1. Cs5Pb3F15 in No. 160, start: HSE06: G₀W₀@HSE06 smallest direct quasiparticle gap from G0W0 on top of HSE06 4.83 eV, minimum direct gap minus fundamental gap (G0W0 on HSE06) 0.09 eV
2. CsH7 in No. 198, start: HSE06: G₀W₀@HSE06 smallest direct quasiparticle gap from G0W0 on top of HSE06 6.47 eV, minimum direct gap minus fundamental gap (G0W0 on HSE06) 0.01 eV
3. ThZrCl8 in No. 82, start: HSE06: G₀W₀@HSE06 smallest direct quasiparticle gap from G0W0 on top of HSE06 5.31 eV, minimum direct gap minus fundamental gap (G0W0 on HSE06) 0.20 eV
4. RuGa3 in No. 136, start: HSE06: G₀W₀@HSE06 smallest direct quasiparticle gap from G0W0 on top of HSE06 1.20 eV, minimum direct gap minus fundamental gap (G0W0 on HSE06) 0.44 eV
5. K2TlH3S3 in No. 146, start: HSE06: G₀W₀@HSE06 smallest direct quasiparticle gap from G0W0 on top of HSE06 4.96 eV, minimum direct gap minus fundamental gap (G0W0 on HSE06) 0.42 eV
6. Cs2SiH6 in No. 225, start: HSE06: G₀W₀@HSE06 smallest direct quasiparticle gap from G0W0 on top of HSE06 5.47 eV, minimum direct gap minus fundamental gap (G0W0 on HSE06) 0.36 eV
7. KCaBi in No. 129, start: HSE06: G₀W₀@HSE06 smallest direct quasiparticle gap from G0W0 on top of HSE06 2.11 eV, minimum direct gap minus fundamental gap (G0W0 on HSE06) 0.13 eV
8. CsYHgO3 in No. 63, start: HSE06: G₀W₀@HSE06 smallest direct quasiparticle gap from G0W0 on top of HSE06 4.67 eV, minimum direct gap minus fundamental gap (G0W0 on HSE06) 0.09 eV
9. trigonal cesium nonachlorodibismuthate, start: HSE06: G₀W₀@HSE06 smallest direct quasiparticle gap from G0W0 on top of HSE06 5.34 eV, minimum direct gap minus fundamental gap (G0W0 on HSE06) 0.00 eV; vs experiment: Cs3Bi2Cl9 (Pnma): smallest direct gap 4.42 eV (295 K, continuum onset)
10. LuInN2 in No. 166, start: HSE06: G₀W₀@HSE06 smallest direct quasiparticle gap from G0W0 on top of HSE06 2.95 eV, minimum direct gap minus fundamental gap (G0W0 on HSE06) 0.29 eV
11. Ru2TaIn in No. 225, start: HSE06: G₀W₀@HSE06 smallest direct quasiparticle gap from G0W0 on top of HSE06 0.31 eV, minimum direct gap minus fundamental gap (G0W0 on HSE06) 0.24 eV
12. CsCaBi in No. 129, start: HSE06: G₀W₀@HSE06 smallest direct quasiparticle gap from G0W0 on top of HSE06 2.29 eV, minimum direct gap minus fundamental gap (G0W0 on HSE06) 0.13 eV
13. BaBiF6 in No. 148, start: HSE06: G₀W₀@HSE06 smallest direct quasiparticle gap from G0W0 on top of HSE06 3.84 eV, minimum direct gap minus fundamental gap (G0W0 on HSE06) 0.32 eV
14. Li3LaAs2 in No. 164, start: HSE06: G₀W₀@HSE06 smallest direct quasiparticle gap from G0W0 on top of HSE06 1.66 eV, minimum direct gap minus fundamental gap (G0W0 on HSE06) 0.55 eV
15. PtSnTe in P213, start: HSE06: G₀W₀@HSE06 smallest direct quasiparticle gap from G0W0 on top of HSE06 0.68 eV, minimum direct gap minus fundamental gap (G0W0 on HSE06) 0.26 eV
16. TlTeBrF6 in No. 160, start: HSE06: G₀W₀@HSE06 smallest direct quasiparticle gap from G0W0 on top of HSE06 4.85 eV, minimum direct gap minus fundamental gap (G0W0 on HSE06) 0.02 eV
17. K2Sr2NF3 in R-3m, start: HSE06: G₀W₀@HSE06 smallest direct quasiparticle gap from G0W0 on top of HSE06 3.55 eV, minimum direct gap minus fundamental gap (G0W0 on HSE06) 0.11 eV
18. Li2SrAs2 in No. 139, start: HSE06: G₀W₀@HSE06 smallest direct quasiparticle gap from G0W0 on top of HSE06 1.34 eV, minimum direct gap minus fundamental gap (G0W0 on HSE06) 0.68 eV
19. La2MnH7 in R-3m, start: HSE06: G₀W₀@HSE06 smallest direct quasiparticle gap from G0W0 on top of HSE06 2.18 eV, minimum direct gap minus fundamental gap (G0W0 on HSE06) 0.21 eV
20. InCl (indium(I) chloride) in No. 62, start: HSE06: G₀W₀@HSE06 smallest direct quasiparticle gap from G0W0 on top of HSE06 3.05 eV, minimum direct gap minus fundamental gap (G0W0 on HSE06) 0.58 eV
21. Ba8Bi4H2O in I4/mmm: G₀W₀@HSE06 smallest direct quasiparticle gap from G0W0 on top of HSE06 1.45 eV, minimum direct gap minus fundamental gap (G0W0 on HSE06) 0.00 eV
22. LiPrPtSn in No. 216, start: HSE06: G₀W₀@HSE06 (remark: 4f levels left out) smallest direct quasiparticle gap from G0W0 on top of HSE06 1.57 eV, minimum direct gap minus fundamental gap (G0W0 on HSE06) 0.67 eV
23. K3SeS2 in No. 157, start: HSE06: G₀W₀@HSE06 smallest direct quasiparticle gap from G0W0 on top of HSE06 4.22 eV, minimum direct gap minus fundamental gap (G0W0 on HSE06) 0.47 eV
24. NaZnP in No. 129, start: HSE06: G₀W₀@HSE06 smallest direct quasiparticle gap from G0W0 on top of HSE06 2.19 eV, minimum direct gap minus fundamental gap (G0W0 on HSE06) 0.00 eV